First-principles data

Within PBEsol, tetragonal Bi1 Ce2 O2 [I4/mmm] ((100) biaxial strain, ε = -1.5%) is found to have a DOS near EF (about ±0.2 eV) of 1.933 states/eV per atom, a spin polarization P close to the Fermi level of 90.89 %, a highest spin magnetic moment among all atomic sites of 0.535 μB, a strain energy per atom of 4.316 meV per atom and a ⟨σ∥⟩ (tension positive) of -2.218 GPa.
MgCu4Sn [F-43m] (at 8 GPa) was studied in PBEsol (remark: doubtful), where its DOS near EF (about ±0.2 eV) equals 0.138 states/eV per atom.
Within PBEsol, cubic F6 Pd1 Rb2 [Fm-3m] ((001) biaxial strain, ε = -1%) is found to have a ρ of 4.194 g/cm^3, a mean nearest-neighbor separation of 2.165 angstrom, a shortest Rb nearest-neighbour distance of 3.005 angstrom, a longest Rb–neighbour distance in the first coordination sphere of 3.030 angstrom and a strain perpendicular to the (001) plane of 0.849 %.
Within r2SCAN, L10 NiFe [P4/mmm] is found to have a DOS near EF (about ±0.2 eV) of 0.603 states/eV per atom, an avg. Fermi velocity vF of 5.349 10⁵ m/s, a spin polarization P close to the Fermi level of -58.32 % and a highest spin magnetic moment among all atomic sites of 3.103 μB. In experiments on NiFe (alloy, Fm-3m), the ordered moment is 2.6 μB (for Fe, neutron diffuse scattering).
Within PBE, trigonal ordered Ge₀.₈₇₅Si₀.₁₂₅ [P3m1] ((0001) biaxial strain, ε = +0.5%) is found to have a unit-cell parameter a of 4.064 angstrom, a lattice parameter c of 13.23 angstrom, a ρ of 4.708 g/cm^3, a mean nearest-neighbor separation of 2.472 angstrom, a shortest Ge nearest-neighbour distance of 2.426 angstrom and a longest Ge–neighbour distance in the first coordination sphere of 2.517 angstrom.
anti-Ruddlesden–Popper Ba4As2O [I4/mmm] was studied in HSE06@PBE, where its calculated band gap equals 1.27 eV.
RhCoAl2 [P4/mmm] was studied in PBE, where its unit-cell parameter a equals 4.144 angstrom, its lattice parameter c equals 2.946 angstrom, its ρ equals 7.083 g/cm^3, its mean nearest-neighbor separation equals 2.542 angstrom, its shortest Al nearest-neighbour distance equals 2.542 angstrom and its longest Al–neighbour distance in the first coordination sphere equals 2.542 angstrom.
Within PET-OMAD-S (machine-learned potential), cubic ordered Ga₀.₅Al₀.₅Sb [F-43m] is found to have a longitudinal sound speed in the polycrystalline material of 4.161 km/s, a shear sound speed (polycrystalline) of 2.377 km/s and an elastic Debye temperature θD of 256.5 K.
Within rigid-ion Morse (force field), orthorhombic ZrO₂ (zirconia) [Pca2₁] (+1.6% [001] uniaxial strain) is found to have a strain energy per atom of 3.879 meV per atom and a uniaxial stress (+ tensile, − compressive) of 6.835 GPa.
Within SevenNet-l3i5 (machine-learned potential), MgSnN2 [P3m1] is found to have a GH of 51.80 GPa, an isotropic Young's modulus in the Voigt–Reuss–Hill (VRH) scheme of 133.6 GPa, a c11 of 189.7 GPa, a c12 of 86.13 GPa, a c13 of 57.80 GPa and a c33 of 174.8 GPa.
Within PBE, trigonal Co8 Nb2 Ta1 Ti1 [P3m1] (+0.5% [0001] uniaxial strain) is found to have a magnetic moment per atom of 0.32 μB/atom.
rhombohedral As1 Li2 O6 Ta1 [R-3] was studied in r²SCANh, where its calculated direct gap Eg,dir equals 4.414 eV.